Simulation summary

Q: What does GGA-PBEsol give for ZB GaAs?
A: The volume is 23.0 Å³/atom.
In experiments on it, the volume is 22.59 Å³/atom (diffraction).